Simulation summary

## Heusler MnNi₂Sn (Fm3̄m)
GGA-PBEsol results
near-Fermi-level density of states (DOS, window half-width ≈ 0.2 eV): 0.643 states/eV per atom
average vF: 4.452 10⁵ m/s
DOS spin polarization near EF: -27.70 %
maximum atom-resolved spin moment: 3.438 Bohr magnetons

## trigonal ScTaNb intermetallic (P3m1)
MACE-MPA-0 (machine-learned potential) results
C44: 39.42 GPa
Hill-averaged Poisson ratio: 0.337
longitudinal wave velocity of the polycrystalline aggregate: 4.383 km/s
transverse sound velocity vt of the polycrystalline aggregate: 2.172 km/s
Debye temperature ΘD from the average sound velocity: 270.1 K

## V5MnSi2 (P-4m2), +1.5% uniaxial strain along [001]
mBEEF results
near-Fermi-level density of states (DOS, window half-width ≈ 0.2 eV): 0.638 states/eV per atom

## anatase HfO₂
GW (G0W0@PBEsol) results
calculated E_gap: 6.5 eV
experiment: HfO2 (phase not stated): band gap = 6.0 eV (gate oxide)

## trigonal manganese selenide (MnSe) (P3̄m1), (0001) biaxial strain, ε = +2%
HSE results
magnetization M: 0.0 μ_B/atom

## orthorhombic Au₃NbS₂Se₂ (Cmm2)
r²SCAN results
compression modulus: 37 GPa

## orthorhombic lithium titanium tin oxide (Li₈TiSnO₈) (Amm2)
GGA-PBEsol results
cell volume per atom: 10 Å3/atom

## tetragonal Ba₂OSb₂Sr₂ (I4/mmm)
ωB97X results
calculated min. direct gap: 5.103 eV

## rhombohedral indium gallium phosphide (In₃GaP₄) (R3̄m), at a pressure of 6 GPa
GGA-PBEsol results
remark: doubtful
near-Fermi-level density of states (DOS, window half-width ≈ 0.2 eV): 0.442 states/eV per atom

## Ca2Co2N3 (C2/m), at 5 GPa
GGA-PBEsol results
cell volume per atom: 12 Å3/atom

## orthorhombic Mn₅Cu intermetallic (Cmmm)
GGA-PBEsol results
near-Fermi-level density of states (DOS, window half-width ≈ 0.4 eV): 1.113 states/eV per atom
shear modulus (VRH average): 112.3 GPa
modulus of elasticity (Hill average): 276.3 GPa
maximum atom-resolved spin moment: 1.852 Bohr magnetons
Hill-averaged Poisson ratio: 0.230
longitudinal wave velocity of the polycrystalline aggregate: 6.082 km/s

## triclinic C₂₂H₂₄Te₄ (P1̄)
rVV10 results
remark: doubtful
reciprocal of the direction-averaged inverse hole effective mass: 3.232 mₑ

## triclinic Ag₂CdGa₂S₈Zn₃ (P1), at a pressure of 2 GPa
revPBE0 results
calculated E_gap: 3.5 eV

## YScNb3C4 (Cm), +2.4% biaxial strain in the (001) plane
HSE results
cell volume per atom: 14 Å3/atom

## orthorhombic BaH₄O₄P₂ (Ccce), +1% uniaxial deformation along [001]
rev-vdW-DF2 results
cell volume per atom: 13 Å3/atom
experiment: unstrained BaH4O4P2 (Ccce): volume = 13.64 Å³/atom (296 K, diffraction)

## CuGe2As3 (Cc), at 0.5 GPa
r²SCAN results
distance from copper to the furthest atom in its first coordination sphere: 2.355 Å
relative volume change: -0.677 %

## LiSe8 (Cm)
r²SCAN results
mean radius of the first coordination shell around the selenium site: 2.220 Å

## Nb2O5 (Pmma), +2% biaxial strain in the (001) plane, other dimensions held
GGA-PBEsol results
conduction-band effective mass: 0.54 mₑ
experiment: Nb2O5 (α): electron mass = 4 m_e (oxygen-deficient, n-type, Seebeck effect)

## trigonal C₄MoSi₂Zr (P3m1)
DFT-LDA results
near-Fermi-level density of states (DOS, window half-width ≈ 0.2 eV): 0.313 states/eV per atom

## Li4Sr4Bi3Sb (I4mm), -0.75% uniaxial strain along [100]
r²SCAN results
cell volume per atom: 29 Å3/atom

## tetragonal O (I4/mmm), at a pressure of 4 GPa
rev-vdW-DF2 results
near-Fermi-level density of states (DOS, window half-width ≈ 0.2 eV): 0.377 states/eV per atom
average vF: 5.705 10⁵ m/s

## tetragonal Ag₂CuSiTe₄ (I4̄2m)
r²SCAN results
cell volume per atom: 29 Å3/atom

## orthorhombic hafnium zirconium nickel arsenide (HfZrNi₈As₄) (Cmmm), (100) biaxial strain, ε = +1%
MACE-MPA-0 (machine-learned potential) results
cell volume per atom: 14 Å3/atom

## Zr12In2BiAs (Fm-3)
r²SCAN results
ΔHf: -0.3 eV atom⁻¹